DFT results

formula	space group	method	result	observed
PbAg2SrCl6	R-3, No. 148	r²SCAN+rVV10	field gradient Vzz (Pb) -6.11 ×10²¹ V/m²; field gradient's asymmetry (Pb) 0.00; field gradient Vzz (Cl) 5.14 ×10²¹ V/m²; field gradient's asymmetry (Cl) 0.06; quadrupole coupling size (Cl) 10.2 MHz; highest NQR line (Cl) 5.08 MHz	-
BiCaCs	P4/nmm, No. 129	r²SCAN+rVV10	field gradient Vzz (Cs) -0.39 ×10²¹ V/m²; field gradient's asymmetry (Cs) 0.00; quadrupole coupling size (Cs) 0.032 MHz; highest NQR line (Cs) 0.007 MHz; field gradient Vzz (Ca) 1.60 ×10²¹ V/m²; field gradient's asymmetry (Ca) 0.00	-
SnRh3Mn2	Cmmm, No. 65	r²SCAN	field gradient Vzz (Sn) 2.55 ×10²¹ V/m²; field gradient's asymmetry (Sn) 0.98	-
Sn2MoTi5	I4/mmm, No. 139	r²SCAN	field gradient Vzz (Mo) 8.45 ×10²¹ V/m²; field gradient's asymmetry (Mo) 0.04; quadrupole coupling size (Mo) 4.49 MHz; highest NQR line (Mo) 1.35 MHz; field gradient Vzz (Sn) -9.27 ×10²¹ V/m²; field gradient's asymmetry (Sn) 0.05	-
CuYOTe	P4/nmm, No. 129	r²SCAN	field gradient Vzz (O) 0.44 ×10²¹ V/m²; field gradient's asymmetry (O) 0.00; quadrupole coupling size (O) 0.274 MHz; highest NQR line (O) 0.082 MHz; field gradient Vzz (Te) 11.0 ×10²¹ V/m²; field gradient's asymmetry (Te) 0.00	-
Fe2SnP3O12	R-3c, No. 167	r²SCAN+U	field gradient Vzz (Fe) 1.27 ×10²¹ V/m²; field gradient's asymmetry (Fe) 0.00; field gradient Vzz (Sn) -8.57 ×10²¹ V/m²; field gradient's asymmetry (Sn) 0.00; field gradient Vzz (P) 1.58 ×10²¹ V/m²; field gradient's asymmetry (P) 0.70	-
Sn3Pd2RhScLa2	Amm2, No. 38	r²SCAN	field gradient Vzz (La) 6.77 ×10²¹ V/m²; field gradient's asymmetry (La) 0.27; quadrupole coupling size (La) 33.7 MHz; highest NQR line (La) 7.17 MHz; field gradient Vzz (Sc) -0.74 ×10²¹ V/m²; field gradient's asymmetry (Sc) 0.18	-
ZnRhTi2	P4/mmm, No. 123	r²SCAN	field gradient Vzz (Ti) -0.94 ×10²¹ V/m²; field gradient's asymmetry (Ti) 0.00; quadrupole coupling size (Ti) 5.61 MHz; highest NQR line (Ti) 1.20 MHz; field gradient Vzz (Rh) -5.75 ×10²¹ V/m²; field gradient's asymmetry (Rh) 0.00	-
OsPbLi2Cl8	P-1, No. 2	r²SCAN+rVV10	field gradient Vzz (Li) 0.067 ×10²¹ V/m²; field gradient's asymmetry (Li) 0.84; quadrupole coupling size (Li) 0.065 MHz; highest NQR line (Li) 0.036 MHz; field gradient Vzz (Pb) 27.7 ×10²¹ V/m²; field gradient's asymmetry (Pb) 0.40	-
Ca5Ag6In	Immm	r²SCAN	field gradient Vzz (In) 2.53 ×10²¹ V/m²; field gradient's asymmetry (In) 0.49; quadrupole coupling size (In) 47.3 MHz; highest NQR line (In) 7.73 MHz	-
tarapacaite (potassium chromate)	-	r²SCAN	field gradient Vzz (Cr) -0.71 ×10²¹ V/m²; field gradient's asymmetry (Cr) 0.53; quadrupole coupling size (Cr) 2.56 MHz; highest NQR line (Cr) 1.34 MHz	field gradient asymmetry 0.43 (for Cr, at 295 K, by nuclear magnetic resonance), quadrupole coupling 1.76 MHz (for Cr, for ⁵³Cr, at 295 K, by nuclear magnetic resonance)
AlZn2Hf3	P4/mmm, No. 123	r²SCAN	field gradient Vzz (Zn) -1.89 ×10²¹ V/m²; field gradient's asymmetry (Zn) 0.00; quadrupole coupling size (Zn) 5.56 MHz; highest NQR line (Zn) 1.67 MHz; field gradient Vzz (Al) -2.16 ×10²¹ V/m²; field gradient's asymmetry (Al) 0.00	-